Simulation summary

formula, symmetry, system, functional, energy of formation [eV/atom], experiment
Ca₂CsBr₅, I4/mcm, -, DFT-r2SCAN, -2.23, -
Ag₂Se, Cmcm, -, r²SCAN+rVV10, -0.09, "Ag2Se (P212121): formation enthalpy -43 kJ/mol (298 K, thermochemical tables)"
Sc₂ClF₅, Cmmm, -, r²SCAN+rVV10, -3.96, -
Ti₂CO, P4/mmm, ISPIN = 1, DFT-PBE, -1.68, -
PtRb₂O₂, Immm, -, DFT-HSE06, -1.00, -
AcAlO₃, Pm3̄m, -, DFT-PBE, -3.25, -
Sn₃SrCs₄Se₉, R3, -, DFT-r2SCAN, -1.15, -
V₂MnF₆, P4₂/mnm, -, DFT-PBE, -2.41, -
Mn₄MgY, F4̄3m, -, DFT-r2SCAN, -0.03, -
MnHPO₄, Cc, -, r²SCAN+U, -2.17, -
CuMnSrAs₂, I4̄m2, -, DFT-r2SCAN, -0.76, -
TaInHg₂O₆, P2₁/c, -, DFT-HSE06, -1.48, -